Crystal	Symmetry	Case	Method	Remark	Result	observed
Ag2Ti2VO6(PO4)	P21	(100) surface	r2SCAN+rVV10	-	surface energy per unit area 0.7 J/m2	-
TiNb2V2O6	Cmcm	-	r2SCAN+U	-	average volume per atom 11 A^3/atom	-
Mg₂SSe	R3̄m	-	r2SCAN+rVV10	-	average volume per atom 19 A^3/atom	-
Ge₂Re	C2/m	-	DFT (r2SCAN)	-	rms Fermi velocity 2.34 10⁵ m/s; intraband plasma frequency for a-axis polarisation 1.63 eV; plasma energy along the b direction 1.45 eV; c-axis plasma energy ħω_p 2.44 eV	-
S₄Sc₃	Cmmm	-	DFT-PBEsol	-	ρ_ph(300 K) along the most conductive axis 20.72 μΩ·cm; ρ_max/ρ_min over crystal directions 1.06; electron-phonon resistivity at 77 K in the Ziman approximation 1.94 μΩ·cm; temperature coefficient of resistivity (TCR) due to electron-phonon scattering at room temperature 0.398 % per K; Drude scattering time τ at room temperature 15.8 fs; ħω_p (PBEsol) 3.82 eV	-
AlCoFe₄Si₄	R3m	-	DFT-PBEsol	-	mass density 6.76 g cm⁻³; energy above the convex hull of competing phases 25 meV/atom; DOS at E_F 0.48 per eV per atom	-
Bi₂Ge₄Se₇	R3̄m	-	hybrid DFT (HSE06)	-	computed minimum direct energy gap 0.40 eV	-
alpha-Bi₂O₁₁Ti₄	-	-	r2SCAN+U	-	average volume per atom 12 A^3/atom	volume 12.20 Å³/atom (diffraction)
BaCF₄N₂Ti	C2/m	-	r2SCANh, of the electrons alone, at long wavelengths	-	birefringence Δn 1.059; index of refraction 2.003	-
N₄Si₂V	P6₃/mmc	-	r2SCAN+rVV10	the magnetic order is undecided	net magnetization 0.1 μ_B/atom	-
Ge₂Mn₅O₂₀Ti₃	P2/m	-	r2SCAN+U	-	K_0 242 GPa	-
FrH	Pm3̄m	-	DFT (r2SCAN)	-	E_f -0.2 eV per atom	-
Fe₂KO₆Sb	R3̄	-	r2SCAN+U	-	mass density 3.97 g cm⁻³; energy above the convex hull of competing phases 58 meV/atom	-
Pb4Cu2Se3S2	C2/m	-	r2SCAN with the gap of HSE06, with independent particles	-	extinction coefficient k of the film at 365 nm 2.41; n_film(365 nm) 4.43	-
CdMg₂O₈V₂	P2₁/c	-	r2SCANh	-	E_f -2.5 eV per atom	-
Be₄Te₅Zn	R3m	-	DFT (r2SCAN)	-	average volume per atom 24 A^3/atom	-